Simulation summary

| formula | symmetry | system | method | remark | conduction band minimum below the vacuum level [eV] | lab value |
|---|---|---|---|---|---|---|
| ordered CdS$_{0.5}$Se$_{0.5}$ | P4/nmm, tetragonal | (100) surface plane, 4.0 Å thick | PBEsol | - | 4.3 | - |
| Hf1 O4 Sn1 | Cmmm, orthorhombic | (100) surface plane, 10.3 Å thick | PBE | - | 6.2 | - |
| ordered Sn$_{0.25}$Ge$_{0.75}$ | R3m, rhombohedral | (11$\bar{2}$0) surface plane, H-passivated thin film, t = 8.5 Å | LDA | - | 4.1 | - |
| I2 Mg1 | - | Zn-on-Mg substitution (ZnMg) in a sheet, 1/12 substitution | PBEsol | - | 3.6 | - |
| WMo2S3Se3 | Cm | sheet, 2 layers | PBE+D3(BJ) | doubtful | 3.5 | - |
| Hf1 O2 | - | thin film exposing the (100) face, about 12 Å thick, with sulfur in place of the outermost oxygen | WC | - | 5.2 | - |
| wurtzite AgBr | - | (11$\bar{2}$0) surface plane, 13.1 Å thick | PBE0+D3(BJ) | - | 3.9 | AgBr (Fm-3m): electron affinity 3.5 eV |
| Au2 S3 | Fdd2, orthorhombic | (010) surface plane, 3.5 Å thick | PBEsol | - | 3.8 | - |
| InGaMgO4 | R3m | (11-20) surface, 8.5 Å film | LDA | - | 4.7 | - |
| c-Si | - | (111) surface plane, H-passivated thin film, t = 9.4 Å | PBE0@PBE | - | 3.1 | - |
| TlSbPBr | R3m | (11-20) surface, 7.9 Å film | LDA | - | 3.4 | - |
| ilmenite-type LiTaO$_3$ | - | (11$\bar{2}$0) surface plane, 7.9 Å thick | AM05 | - | 2.8 | - |
| mohite (Cu$_2$SnS$_3$) | - | (010) surface plane, 17.2 Å thick | PBE+D3 | - | 4.8 | - |
| O2 Zr1 | Pnma, orthorhombic | (010) surface plane, 6.0 Å thick | r2SCAN | - | 2.2 | O2 Zr1 (phase not stated): electron affinity 2.5 eV |
| 2H-GaP | - | (11$\bar{2}$0) surface plane, 5.7 Å thick | HSE06@PBE | - | 4.3 | GaP (F-43m): electron affinity 3.8 eV |
| ordered Mg$_2$Si$_{0.5}$Ge$_{0.5}$ | P4/mmm, tetragonal | (101) surface plane, 14.5 Å thick | LDA | - | 3.1 | - |
| Al1 N2 Y1 | R3m, rhombohedral | (11$\bar{2}$0) surface plane, 6.8 Å thick | PBE | - | 2.1 | - |
| zinc-blende AlP | F-43m | (110) surface, 5.8 Å film | LDA | - | 5.4 | - |
| Pb3 S2 Se1 | C2/m, monoclinic | (100) surface plane, 19.3 Å thick | HSE06 | - | 3.9 | - |
| Be1 Cd1 P4 Sn2 | I$\bar{4}$, tetragonal | (100) surface plane, 11.3 Å thick | PBE+D3 | - | 3.9 | - |
| In5AlTe6 | - | sheet | rSCAN | doubtful | 3.7 | - |
| In1 O3 Sc1 | R3c, rhombohedral | (11$\bar{2}$0) surface plane, 8.1 Å thick | PBEsol | - | 4.5 | - |
| As1 Ga3 Sb2 | P3m1, trigonal | (11$\bar{2}$0) surface plane, 4.2 Å thick | PBE+D3 | - | 3.8 | - |
| ordered CdSe$_{0.5}$Te$_{0.5}$ | P3m1, trigonal | (11$\bar{2}$0) surface plane, 11.1 Å thick | PBEsol | - | 4.2 | - |
| ordered GaP$_{0.5}$As$_{0.25}$Sb$_{0.25}$ | Cm, monoclinic | (010) surface plane, 4.0 Å thick | LDA | - | 3.9 | - |
| ordered Sn$_{1.5}$Ge$_{0.5}$C | P3m1, trigonal | (11$\bar{2}$0) surface plane, 3.7 Å thick | LDA | - | 4.4 | - |
| ordered Sn$_{0.5}$Ge$_{0.5}$O$_2$ | P$\bar{4}$2$_1$m, tetragonal | (100) surface plane, 9.2 Å thick | PBEsol | - | 6.3 | - |
| K2 S1 | Fm$\bar{3}$m, cubic | (111) surface plane, 12.9 Å thick | LAK | - | 1.0 | - |
| Cd1 Cl4 Mn1 | - | two-dimensional (2D) nanosheet | PBE | - | 4.3 | - |
| ordered Mg$_{0.5}$Zn$_{0.5}$Se | R3m, rhombohedral | (11$\bar{2}$0) surface plane, 16.6 Å thick | LDA | - | 4.3 | - |
| S1 Te1 W1 | P$\bar{3}$m1, trigonal | two-dimensional (2D) nanosheet, layer count 1 | LDA | doubtful | 4.7 | - |
| ordered GaP$_{0.4}$As$_{0.4}$Sb$_{0.2}$ | Cm, monoclinic | (010) surface plane, 4.0 Å thick | PBEsol | - | 3.7 | - |